ordered Ba0.25Sr0.5Ca0.25S (space group No. 65) by DFT-PBEsol → ΔEf -2.17 eV/atom
AgSn4 (space group No. 125) by DFT (LDA) (remark: doubtful: it includes the strain energy of another functional's geometry) → ΔEf -0.01 eV/atom
RuPtZnAl (space group No. 216) by DFT-PBEsol → ΔEf -0.61 eV/atom
ordered Zn0.5Cd0.5InGaSe2Te2 (space group No. 5) by DFT-PBEsol → ΔEf -0.44 eV/atom
ZrPdSn (space group No. 194) by hybrid DFT (HSE06) (remark: doubtful: it includes the strain energy of another functional's geometry) → ΔEf -0.82 eV/atom
InBiS (space group C2/m), sheet, 1 layer by optB88-vdW (remark: doubtful: it includes the strain energy of another functional's geometry) → ΔEf -0.27 eV/atom
Cs2As3 (space group No. 69) by rSCAN (remark: doubtful: it includes the strain energy of another functional's geometry) → ΔEf -0.56 eV/atom
Hf3Al2 (space group No. 136) by DFT-PBEsol → ΔEf -0.33 eV/atom
Li5SbO5 (space group No. 12) by SCAN (remark: doubtful: it includes the strain energy of another functional's geometry) → ΔEf -2.10 eV/atom
Y2CoGa2 (space group No. 12) by PET-OMat-S (machine-learned potential) → ΔEf -0.55 eV/atom
Mn3BeSe4 (space group No. 215) by DFT-PBEsol (remark: not the ground state) → ΔEf -0.31 eV/atom
SrSi2-type BaSi2 by hybrid DFT (HSE06) (remark: doubtful: it includes the strain energy of another functional's geometry) → ΔEf -0.39 eV/atom [experiment: BaSi2 (Pnma): formation enthalpy = -140 kJ/mol, or -0.484 eV/atom (powder, Knudsen effusion vapour pressures)]